DFT results

CsYCu2OI4 [C2/m] / r²SCAN / ρ: 4.96 g/cm³ / energy above the convex hull of competing phases: 11 meV per atom / cohesion energy: 3.76 eV/atom / density of states at the Fermi energy: 0.00 per eV per atom
zirconium(III) iodide [P63/mcm] / r²SCAN+D3 / volume per atom: 38.3 Å3/atom; vs measured: volume = 37.78 Å³/atom (diffraction)
CoCrCl6 [R3] / r²SCAN+U+rVV10 / ρ: 3.17 g/cm³ / energy above the convex hull of competing phases: 47 meV per atom
InV3O8 [P21/m] / r²SCAN / ρ: 4.04 g/cm³ / energy above the convex hull of competing phases: 156 meV per atom / cohesion energy: 5.56 eV/atom
Rb2MgAlGe2 [P-4m2] / PBEsol / volume per atom: 28.4 Å3/atom
Cs2MnSe2 [Pccm] / a learned potential, on slabs that it relaxed and DFT didn't / ⟨γ⟩_Wulff (MLIP-relaxed slabs, not DFT-relaxed): 0.14 J m-2 / fractional contribution of the dominant facet family to the Wulff surface area, using MLFF-relaxed rather than DFT-relaxed slabs: 42 % / equilibrium morphology flatness from MLFF-optimised slabs without DFT re-optimisation: 1.01 / elongation of the equilibrium crystal shape from slabs relaxed with a machine-learned potential rather than DFT: 3.62 / sphericity of the equilibrium crystal shape from slabs relaxed with a machine-learning potential rather than DFT: 0.73
Zn4GaAlAs2Se4 [P2], carriers: holes / HSE06 / minimum effective mass of holes over all directions (HSE06 w/o SOC): 0.50 m_0 / hole mass m_h (max. over directions, HSE06 w/o SOC): 0.80 m_0 / assured valence-band density of states effective mass at the HSE06 level without spin–orbit interaction: 1.01 m_0 / hole Fermi surface complexity factor (HSE06, no SOC): 2.2 / assured hole complexity factor calculated with the HSE06 hybrid functional neglecting spin–orbit coupling: 2.2 / smallest direct gap between the top valence band and the next lower band near the valence band maximum (HSE06, no spin-orbit coupling): 0.01 eV
CsSc3Ta2W2O16 [P2/c] / HSE06 / calculated electronic band gap: 4.95 eV
Ba5Ir2O12 [R-3m] / r²SCAN / ρ: 6.91 g/cm³ / energy above the convex hull of competing phases: 58 meV per atom / cohesion energy: 5.09 eV/atom
CdBe7Ge8N16 [P1] / r²SCANh / net magnetization: 0.00 Bohr magnetons per atom
AlCrV2O6 [R3] / HSE06 / formation energy from the elements: -2.75 eV/atom
LiBiMgMoO6 [Pnma] / r²SCAN / formation energy from the elements: -2.16 eV/atom
Mn2Ir3Ge2 [Immm] / r²SCAN / volume per atom: 14.3 Å3/atom
Ni4Rh [I4/m], H_i / r²SCAN / change in total magnetic moment of the cell on adding one H atom: -0.59 μ_B / net magnetic moment reduction caused by one added H atom: 0.59 μ_B
MnFe2Co3 [P-3m1] / r²SCAN / formation energy from the elements: -0.23 eV/atom
TiPd2Be [Fm-3m], (311) surface / r²SCAN / work function Φ: 4.25 eV
TaSbO5 [P21/c] / HSE06 / calculated E_g^dir: 2.62 eV / calculated E_gap with SO coupling: 2.63 eV
Zr7Ni8Sb8 [F-43m] / r²SCAN / net magnetization: 0.00 Bohr magnetons per atom
Pd3PtAs8 [P21/c] / r²SCAN+rVV10 / bulk modulus B_0: 135 GPa
Sr5CaSi2O10 [P21] / HSE06 / calculated electronic band gap: 5.58 eV
SrCe2O4 [R-3m] / r²SCAN / calculated electronic band gap: 0.42 eV
HgZnBeTe3 [C2221] / r²SCAN+rVV10 / bulk modulus B_0: 51 GPa
Cu3Ta2O8 [P-1] / HSE06 / calculated electronic band gap: 3.35 eV
PdCu3 [P4/nmm] / r²SCAN / volume per atom: 12.4 Å3/atom; vs measured: PdCu3 (P4/mmm): volume = 12.50 Å³/atom (diffraction)
CsAg2Te2 [P4/nmm] / r²SCAN / formation energy from the elements: -0.49 eV/atom
Sr2CaO3 [Fddd], (103) face / r²SCAN+rVV10 / surface energy γ: 0.79 J m-2
Sc5N7 [P4/mmm] / r²SCAN / bulk modulus B_0: 121 GPa
TaNbC [P-3m1], neutral V_C / r²SCAN / net magnetic moment of the vacancy supercell relative to the pristine supercell: 0.00 μ_B
copper(I) orthovanadate [I-42m], compare: mixture / LDA / V_LDA: 10.81 Å3/atom / formation energy in the local density approximation: -1.404 eV/atom
Ca3LaAsSe3 [I-43m], (100) face / r²SCAN+rVV10 / surface energy γ: 0.59 J m-2
HfZn [R-3m] / r²SCAN / volume per atom: 17.6 Å3/atom
Li4Sr3CaGa3AlN8 [P-1] / r²SCAN+U, at the ground state's structure / estimated energy of the trivalent cerium 5d state below the bottom of the conduction band: 0.71 eV